Y₃PTe₂, (101̄0)-cut slab, about 11 Å thick (on the ordered crystal's own axes), with Se for the outermost Te / HSE / computed band gap 0.00 eV
Mg₂Ir₃Zn₆, (100)-cut slab, about 9 Å thick (on the ordered crystal's own axes) / HSE / computed band gap 0.00 eV
ZrTi2C3 in I4/mmm / r²SCAN / computed band gap 0.00 eV
KGeF2Cl in P21/m, (010) surface, 5.9 Å film / HSE / computed band gap 5.13 eV
hexagonal GdPdIn in P6̄2m, #189 / GGA-PBEsol / computed band gap 0.00 eV
tetragonal Ir₄Rh(110) slab in I4/m, #87, 4.3 Å film / r²SCAN / computed band gap 0.00 eV
CuInSn in F-43m, (110) surface, 17.8 Å film / GGA-PBEsol / computed band gap 0.00 eV
tetragonal RuRh₂Pd(110) slab in P4/mmm, #123, 3.8 Å film / mTASK / computed band gap 0.00 eV
trigonal RhPt₂Ga₂(101̄0) slab in P3̄m1, #164, 10.7 Å film / HSE / computed band gap 0.00 eV
Sr2MgIn2 in P4/mbm, (100) surface, 11.9 Å film / HSE / computed band gap 0.00 eV
monoclinic BaCuBSe₃(001) slab in C2/m, #12, 21.2 Å film / r²SCAN / computed band gap 1.08 eV
orthorhombic MgHg₂Zn₂Te₅(100) slab in Imm2, #44, 6.7 Å film / HSE / computed band gap 1.65 eV
tetragonal Sc₂Se in I4/mmm, #139 / r²SCAN / computed band gap 0.00 eV
FeSi-type PtAl / r²SCAN / computed band gap 0.00 eV [experiment: band gap 0 eV (cubic chiral B20 (FeSi type), metallic, no gap)]
tetragonal TiV₂N(100) slab in P4/nmm, #129, 7.5 Å film / HSE / computed band gap 0.00 eV
rhombohedral Fe₃Pt(0001) slab in R3̄m, #166, 4.3 Å film / HSE / computed band gap 0.00 eV
tetragonal Cd₂SePo in I4̄2d, #122 / GGA-PBEsol / computed band gap 0.00 eV
tetragonal La₂IrRhB₂N₂(001) slab in P4̄m2, #115, 22.5 Å film / rev-vdW-DF2 / computed band gap 0.00 eV
Pd2AsTe in P21/c, (010) surface, 6.4 Å film / HSE / computed band gap 0.00 eV
YbHg in Pm-3m, (110) surface, 13.0 Å film / HSE / computed band gap 0.00 eV
orthorhombic ZrSnS₄(110) slab in Imma, #74, 10.3 Å film / HSE03 / computed band gap 1.77 eV
orthorhombic MgZn₂S₂Se(100) slab in Imm2, #44, 11.7 Å film / LDA / computed band gap 2.14 eV
Y2FeC2 in C2/m, (010) surface, 10.0 Å film / HSE / computed band gap 0.00 eV
orthorhombic BaPbTi₂O₆ in Pmm2, #25 / HSE / computed band gap 3.31 eV